Compound, Space group, System, experiment, Functional, "min. optical phonon freq. at Γ (DFT-r2SCAN, neg. if imag.) [1/cm]", "max. phonon frequency at q = 0 (r2SCAN, without NAC) [1/cm]", Lowest r2SCAN phonon frequency at zone-boundary points q = G/2 (negative if imaginary) [1/cm], "r²SCAN minimum phonon frequency (negative if imaginary, otherwise set to 0) [1/cm]", r²SCAN maximum phonon frequency ω_max [1/cm], Average phonon frequency ⟨ω⟩ calculated with r2SCAN [1/cm]
Ag3AsSe4, #31, -, -, "r2SCAN, harmonic", 17, 277, 16, 0, 281, 118
BaSrO2, R-3m, -, -, "r2SCAN, harmonic", 77, 411, 52, 0, 439, 189
lithium borocarbide (LiBC), #194, -, "highest zone-centre phonon 1167 cm⁻¹ (hexagonal, alternating B-C layers, single crystal, polarized Raman backscattering)", "r2SCAN, harmonic", 178, 1183, 116, 0, 1277, 637
Sc4SbTe3, P63/mmc, -, -, "r2SCAN, harmonic", 40, 222, 20, 0, 222, 146
HfNi5, F-43m, -, -, "r2SCAN, harmonic", 107, 410, 85, 0, 410, 187
fcc nickel monohydride, -, element: H, -, "r2SCAN, harmonic", 542, 542, 141, 0, 930, 436
schiavinatoite (NbBO4), -, -, -, "r2SCAN, harmonic", 150, 986, 125, 0, 1145, 543
Th3AsN3, #160, -, -, "r2SCAN, harmonic", 63, 554, 38, 0, 620, 242